Calculated properties

Boltzmann equation in PET-OMat, on a structure that the potential relaxed and DFT didn't predicts that BaSrCe2As4 (Imma) (temperature: 300) has a mean lattice thermal conductivity at 300 K by the Boltzmann equation in a learned potential of 5.87 W/(m K), a lattice thermal conductivity in its best direction at 300 K by the Boltzmann equation in a learned potential of 6.28 W/(m K), a lattice thermal conductivity in its worst direction at 300 K by the Boltzmann equation in a learned potential of 5.50 W/(m K), a ratio of the best direction's lattice thermal conductivity to the worst's at 300 K by the Boltzmann equation in a learned potential of 1.14, a mean lattice thermal conductivity with one isotope of each element at 300 K by the Boltzmann equation in a learned potential of 5.90 W/(m K) and a mean width of the phonons, as a share of their frequency, at 300 K by the Boltzmann equation in a learned potential of 0.73 %.
r²SCAN predicts that Sr3Ca2Ge (P4132) has a formation energy of -0.18 eV per atom.
Boltzmann equation in r2SCAN+U predicts that Cs3NiO3 (P-1, #2) (temperature: 300) has a mean width of the phonons, as a share of their frequency, at 300 K by the Boltzmann equation in r2SCAN+U of 7.60 % and a share of the lattice thermal conductivity that is tunnelling between modes at 300 K by the Boltzmann equation in r2SCAN+U of 37.00 %.
r²SCAN gives SrCu2Si2 (I4/mmm, #139) a volume of 17.2 Å³ per atom. When it is measured, the volume is 17.64 Å³/atom (diffraction).
r²SCAN gives a Mg2In(20-21) slab (P-62m, #189) a surface energy of 0.67 J/m².
r²SCAN predicts that ScTaIr2Sb2 (I-42d, #122) has a magnetic moment of 0.00 μB per atom.
r²SCAN gives Y4TaN5 (I4, #79) a shear modulus of 130 GPa and a Young's modulus of 309 GPa.
HSE06, with r2SCAN's spin-orbit correction gives YBi2O3Cl3 (P4/nmm, #129) (wavelength: 248, thickness: 2000, diameter: 80, bias: 5, gap: HSE06, bands: semilocal) a theoretical band gap in the photodiode of 3.39 eV.
r²SCAN predicts that calcium antimonide (Pnma, #62) has a shear modulus of 24 GPa and a Young's modulus of 60 GPa.
HSE gives BiMgZnAlTe2 (P3m1, #156) a theoretical band gap of 1.19 eV.
Ziman's formula (on r2SCAN's electron-phonon coupling, with PBEsol's spin-orbit correction) predicts that Hf3B3N (R-3m) (spin-orbit: if heavy) has a rise of the phonon-limited resistivity with temperature at 300 K in r2SCAN, with any correction for spin-orbit coupling of 0.441 % per K.
r²SCAN predicts that η-Hf3N2 (R-3m, #166) has a shear modulus of 151 GPa and a Young's modulus of 370 GPa.
r2SCAN, from the optical spectrum predicts that Li4MgZr15N20 (I4/m, #87) has a plasma energy of the free electrons of 4.75 eV.
r²SCAN predicts that a Nb2Ni(112) slab (I4/mcm, #140) (spin-unpolarized) has a surface energy of 2.60 J/m².
r2SCAN+rVV10 gives PbCdSiS4 (P212121, #19) a density of 4.68 g/cm³, an energy above competing phases of 11 meV/atom and a cohesive energy of 3.84 eV/atom.
r2SCAN+rVV10 gives ZnIn22SnO32 (P-42m, #111) a lowest plasma frequency of any direction of 2.39 eV, a highest plasma frequency of any direction of 2.44 eV, a plasma frequency along a of 2.39 eV, a plasma frequency along b of 2.39 eV, a plasma frequency along c of 2.44 eV and a root-mean-square Fermi velocity of 5.27 10⁵ m/s.
GGA-PBEsol gives Mo3Tc4Ge (Im-3m, #229) a formation energy of 0.01 eV per atom.
r²SCAN gives In3SnSi4O14 (P2, #3) a volume of 12.1 Å³ per atom.
r2SCAN+rVV10 predicts that GaAlH4SeSBrCl5 (P1, #1) has a magnetic moment of 0.00 μB per atom.
HSE gives erbium chloride (Pnnm, #58) (remark: 4f levels left out) a theoretical least direct gap of 6.16 eV.
r2SCANh gives Cs2LuGaO4 (I-4) a magnetic moment of 0.00 μB per atom.
HSE gives LaScN2 (R-3m, #166) a theoretical least direct gap of 1.14 eV, a density of 5.99 g/cm³ and an energy above competing phases of 202 meV/atom.
Boltzmann equation in r2SCAN predicts that GaAl3As4 (R3m, #160) has a share of the lattice thermal conductivity that is tunnelling between modes at 300 K by the Boltzmann equation in r2SCAN of 0.00 %, a ratio of the best direction's lattice thermal conductivity to the worst's at 300 K by the Boltzmann equation in r2SCAN of 1.56, a lattice thermal conductivity in its worst direction at 300 K by the Boltzmann equation in r2SCAN of 34.23 W/(m K), a mean width of the phonons, as a share of their frequency, at 300 K by the Boltzmann equation in r2SCAN of 0.30 % and a mean lattice thermal conductivity in r2SCAN at 300 K of 46.9 W/(m K).
r2SCAN+U predicts that SrCu2Ge2O7 (Pnma) has a shear modulus of 38.5 GPa and a Young's modulus of 100 GPa.